First-principles data

DFT (PBEsol) predicts that Sc3InGaN5 [Imm2] (-3% biaxial strain in the (001) plane) has a conduction-band effective mass of 0.29 mₑ. optB86b-vdW predicts that Ru7Co [Fm-3m] has an average DOS within approximately ±0.2 eV of the Fermi level of 1.081 states/eV per atom. DFT (PBEsol) gives Fe13Co2 [C2/m] an average DOS within approximately ±0.4 eV of the Fermi level of 0.850 states/eV per atom, a spin polarisation of the electronic states near the Fermi level of 22.67 % and a largest local spin magnetic moment μ_spin of 2.500 μ_B. AM05 gives NbCo2Al [P4/mmm] a calculated energy band gap of 0.00 eV. r2SCAN+D3(BJ) predicts that PtSSe [P3m1] (at 3 GPa) has a ΔV/V_0 of -7.774 %. PBEsol+SOC gives Ba6NiMn [P-31c] (remark: not the ground state) a net magnetization of 0.41 Bohr magnetons per atom. DFT (PBEsol) gives Cu2CdGeTe4 [C2] an atomic volume of 28.2 A^3/atom. r2SCAN0 gives Cd2Hg4S3Se3 [P3m1] (+2.4% biaxial strain in the (0001) plane) a calculated energy band gap of 1.17 eV. r2SCAN+D3(BJ) gives C4N5S3 [P-1] an atomic volume of 13.5 A^3/atom. Experiment gives it a volume of 14.26 Å³/atom (293 K, diffraction). HSE06 hybrid DFT predicts that BaGe4O9 [P321] has a calculated energy band gap of 5.22 eV. vdW-DF-cx predicts that BaLa2Cu [R-3m] has an average DOS within approximately ±0.2 eV of the Fermi level of 1.422 states/eV per atom and a ⟨v_F⟩ of 2.210 10⁵ m/s. HSE06+D3 gives SbOBr [P4/nmm] (+4.5% biaxial strain in the (001) plane, other dimensions held) a calculated min. direct gap of 2.657 eV, a hole effective mass m_h* harmonically averaged over directions of 0.860 mₑ, a strain energy of 41.62 meV atom⁻¹ and a half-trace of the in-plane stress tensor (compression negative) of 6.679 GPa. r2SCAN meta-GGA predicts that TiW [Cmmm] has an atomic volume of 16.1 A^3/atom. HSE06 hybrid DFT predicts that hexagonal WO3 [P6/mmm] (+1.12% shear strain between [1-100] and [0001]) has a conduction-band effective mass of 0.28 mₑ. Experimentally, unstrained WO3 (P21/c) has an electron mass of 0.9 m_e (298 K, approximate value). revTPSS gives Sn2PtS6 [P-3m1] a conduction-band effective mass of 0.45 mₑ. r2SCAN+rVV10 gives C14H16Cl2N2O6 [P-1] (at 1.5 GPa) an atomic volume of 8.5 A^3/atom. In experiments on C14H16Cl2N2O6 (P-1) at ambient pressure, the volume is 9.91 Å³/atom (180 K, diffraction). vdW-DF-cx gives MnP2Se2 [P-3m1] (remark: doubtful) a spin polarisation of the electronic states near the Fermi level of -27.31 %. r2SCAN meta-GGA predicts that La2Pd2Tl [P4/mbm] (at 4.5 GPa) has a ΔV/V_0 of -5.234 %. r2SCAN meta-GGA predicts that PuB12 [Fm-3m] has an average DOS within approximately ±0.4 eV of the Fermi level of 0.155 states/eV per atom, a spin polarisation of the electronic states near the Fermi level of 18.49 % and a largest local spin magnetic moment μ_spin of 4.507 μ_B. WC gives YFe2S6 [P-31m] a net magnetization of 0.00 Bohr magnetons per atom. TASK gives double perovskite Sr2AlTaO6 [Fm-3m] (+2% uniaxial strain along [110]) a median energy of optical transitions of 11.10 eV. GW (G0W0@PBEsol) predicts that K2RbAsF6 [Fm-3m] has an absorption edge at α = 10 μm⁻¹ of 6.640 eV, a reflectance R at λ = 589 nm of 3.514 %, a real refractive index (589 nm) of 1.461, an imaginary part of the refractive index at 589 nm of 0.000, a real refractive index (193 nm) of 1.801 and an imaginary part of the refractive index at 193 nm of 0.001. HSE06 hybrid DFT gives Cs2TlCl5 [I4mm] (+0.75% uniaxial strain along [110]) an atomic volume of 38.7 A^3/atom. As measured, unstrained Cs2TlCl5 (Pnma) has a volume of 32.49 Å³/atom (diffraction). r2SCAN meta-GGA predicts that CaAsP2 [P-1] (remark: doubtful) has a conduction-band effective mass of 0.35 mₑ. DFT-LDA predicts that ZnAu2Ga [P6_3/mmc] (on the lattice of MgAu2Ga) has an average DOS within approximately ±0.2 eV of the Fermi level of 0.204 states/eV per atom. rev-vdW-DF2 predicts that POCl3 [Pmn2_1] (remark: doubtful) has a hole effective mass m_h* harmonically averaged over directions of 2.587 mₑ. HSE06 hybrid DFT gives ScAgSe2 [P-3m1] (+2.25% biaxial strain in the (10-10) plane, other dimensions held) a calculated energy band gap of 1.68 eV. DFT-LDA gives Ti3S4SeTe [P3m1] (at 8 GPa) an atomic volume of 17.0 A^3/atom. DFT (PBEsol) predicts that Ruddlesden-Popper Ba2ZrO4 [I4/mmm] (+1% uniaxial strain along [001]) has an atomic volume of 16.7 A^3/atom. Experimentally, unstrained Ba2ZrO4 (I4/mmm) has a volume of 17.16 Å³/atom (diffraction). DFT (PBEsol) gives Fe3MnNi12 [P4/mmm] an average DOS within approximately ±0.4 eV of the Fermi level of 0.845 states/eV per atom, a spin polarisation of the electronic states near the Fermi level of -37.99 %, a G_VRH of 110.4 GPa, an E_Hill of 283.9 GPa, a C11 of 310.3 GPa and a C12 of 173.2 GPa. rVV10 gives C2As2F12N2Te4 [P2_1/c] (at 0.5 GPa) (remark: doubtful) a hole effective mass m_h* harmonically averaged over directions of 2.893 mₑ. rev-vdW-DF2 predicts that Cu6CoNi [P-6m2] has a net magnetization of 0.20 Bohr magnetons per atom.